Calculated properties

Pb3PtLa in I4mm, no. 107 was studied in PET-OMAD-S (machine-learned potential), where its cell volume per atom equals 28.1 Å^3/atom. rock-salt cadmium oxide ((110) biaxial strain, ε = -0.75%) was studied in DFT-HSE06, where its theoretical electronic band gap equals 0.89 eV. As measured, CdO (Fm-3m) has an optical gap of 2.29 eV (polycrystal, direct, Burstein-shifted, electron concentration 0.9 to 1.6e20 cm-3, photocurrent quantum yield spectra). Within DFT-r2SCAN, V3Te in Pm-3m, no. 221 is found to have a cell volume per atom of 15.0 Å^3/atom. WMoSe4 in Cm was studied in rVV10, where its theoretical minimum direct band gap equals 1.231 eV. In experiments on WMoSe4 (alloy, P63/mmc), the smallest direct gap is 1.56 eV (optical absorption at room temperature).